First-principles data

When trirutile-type lithium hexafluorotitanate is calculated with PBEsol0, the computed minimum direct energy gap is 7.440 eV.
We ran PET-OMat-S (machine-learned potential) on CsCl-type nickel monoaluminide (-2.4% [001] uniaxial strain, lateral dimensions fixed) and found that its frequency of the lowest Γ-point optical mode (negative values denote imaginary frequencies) is 306.0 1/cm.
When Al<sub>4</sub>ZrC<sub>4</sub> (aluminum zirconium carbide) (P-3m1) is calculated with PBE, the cell parameter a is 3.352 Å, the unit-cell edge length c is 22.09 Å, the theoretical density is 3.819 g/cm^3, the average nearest-neighbor distance is 2.050 Å, the shortest Al–neighbor distance in the first coordination shell is 1.930 Å and the longest Al–X distance (X = first-shell neighbor) is 2.207 Å. Measurements on it find a = 3.325, c = 21.972 Å (X-ray powder diffraction).
We ran rigid-ion Morse (force field) on SnSi<sub>2</sub>O<sub>6</sub> (C2) (under uniaxial strain of -1.5% in the [100] direction) and found that its strain energy is 0.455 meV/atom and its uniaxial normal stress (compression negative) is -0.614 GPa.
When TaWS<sub>2</sub>Te<sub>2</sub> (P3m1) is calculated with PBE+D3(BJ), the DOS at E<sub>F</sub> is 0.779 states/eV per atom.
We ran LDA on LaF<sub>3</sub> (lanthanum fluoride) (P-3m1) (under 12 GPa pressure) (remark: doubtful; without LO-TO splitting) and found that its highest Γ-point phonon frequency is 481 1/cm.
We ran PBE on FeCoB<sub>2</sub> (iron cobalt boride) (Pmn2<sub>1</sub>) and found that its atomic volume is 7.9 Å³ per atom.
We ran PBEsol on GeHf<sub>2</sub>N<sub>4</sub> (Pm) and found that its computed minimum direct energy gap is 1.300 eV.
We ran SevenNet-l3i5 (machine-learned potential) on Zr<sub>2</sub>NO (R-3m) (remark: without LO-TO splitting) and found that its highest Γ-point phonon frequency is 556 1/cm.
When a 2D sheet of TiSSe (lattice parameters set to ZrSSe values) is calculated with HSE06, the computed minimum direct energy gap is 1.022 eV.
We ran WC on AgSrOF (P4/nmm) (under 4 GPa pressure) and found that its atomic volume is 14.6 Å³ per atom.
We ran PBE on Pb<sub>2</sub>HfSnO<sub>6</sub> (lead hafnium tin oxide) (P4/mmm) and found that its formation energy per atom is -1.93 eV/atom.
We ran SevenNet-l3i5 (machine-learned potential) on SrAl2Si2 (P-3m1) and found that its atomic volume is 22.8 Å³ per atom.
When rutile manganese(II) fluoride (P4<sub>2</sub>/mnm) is calculated with PBE, the maximum local spin moment is 4.441 μB. As measured, MnF2 (P42/mnm) has an ordered moment of 5 μB (rutile, for Mn).
When CuVCl<sub>2</sub>F (C2/m) (under 6 GPa pressure) is calculated with revTPSS, the net magnetic moment μ is 0.00 μB/atom.
We ran PBE+D3 on ilmenite NaBiO3 (R-3) (+5.4% shear strain between [11-20] and [1-100]) and found that its computed minimum direct energy gap is 0.990 eV.
When MoReS4 (P-6m2) is calculated with rev-vdW-DF2, the net magnetic moment μ is 0.06 μB/atom.
When Au3Bi2 (P-3m1) is calculated with PET-OMAD-S (machine-learned potential) (remark: doubtful: it relaxed to a cell whose proportions differ from the given one's by over 8%), the atomic volume is 23.4 Å³ per atom.
When CrTiNbN<sub>3</sub> (chromium titanium niobium nitride) (P-3m1) (ordered, space group P-3m1, 0% unlike pairs) is calculated with MS2 (remark: doubtful: it includes the strain energy of another functional's geometry), the relative energy vs. P3m1 ordering is 23.66 meV/atom.
We ran PBEsol on Hf<sub>3</sub>TiAl<sub>2</sub>C<sub>2</sub> (hafnium titanium aluminum carbide) (P-3m1) (ordered, space group P-3m1, 0% unlike pairs) and found that its formation energy per atom is -0.73 eV/atom.
We ran LDA on h-boron nitride (P6<sub>3</sub>/mmc) (+2% [1-100] uniaxial strain, lateral dimensions fixed) and found that its effective mass of electrons is 0.49 mₑ.
We ran PBE on Ba2TiTaO6 (P4/mmm) (-1% biaxial strain in the (001) plane) and found that its density of states within about 0.2 eV of the Fermi energy is 0.230 states/eV per atom, its strain energy is 3.110 meV/atom and its ⟨σ<sub>∥</sub>⟩ (tension positive) is -3.711 GPa.
We ran GW (G0W0 from PBE) on cubic cesium lead fluoride (Pm-3m) (+1.5% (001) biaxial strain) and found that its computed minimum direct energy gap is 4.742 eV.
We ran r2SCAN on B1 lead selenide and found that its atomic volume is 29.5 Å³ per atom. In the lab, it shows a volume of 28.67 Å³/atom (298 K, diffraction).